Computed values

Compound & Space group & Case & Theory & Remark & Result & experimental value \\
\hline
orthorhombic NaOH & Pbcm & +0.75% biaxial strain in the (010) plane & mBJ & doubtful & hole effective mass (harmonic mean over directions) 2.362 mₑ & - \\
ScTaN2 & P63/mmc & - & MACE-MPA-0 (machine-learned potential) & - & average volume per atom 10.8 Å³/atom & - \\
trigonal Zr$_{2}$Si$_{3}$C$_{5}$ & P3m1 & - & r2SCAN meta-GGA & - & enthalpy of formation -0.18 eV per atom & - \\
hexagonal iron iodide FeI$_{3}$ & P6$_{3}$/mcm & - & r2SCAN meta-GGA & doubtful: it includes the strain energy of another functional's geometry & enthalpy of formation -0.29 eV per atom & - \\
rhombohedral GaAlInYO$_{6}$ & R3 & +0.5% biaxial strain in the (0001) plane & r2SCAN meta-GGA & - & calculated E$_{g}$ (direct) 3.489 eV & - \\
cubic calcium manganese silicide Ca$_{3}$Mn$_{4}$Si$_{4}$ & I-43m & - & GGA-PBE & - & lattice parameter along the a axis 7.356 Å & - \\
rhombohedral GeSb$_{2}$Se$_{4}$ & R-3m & - & DFT-LDA & doubtful & density of states within about 0.2 eV of the Fermi energy 0.286 states/eV per atom & - \\
rhombohedral cesium lithium scandium chloride Cs$_{2}$LiScCl$_{6}$ & R-3m & +1.2% biaxial strain in the (10-10) plane & PET-MAD-S 1.6 (machine-learned potential) & - & average volume per atom 28.2 Å³/atom & unstrained Cs2LiScCl6 (R-3m): volume 27.66 Å³/atom (diffraction) \\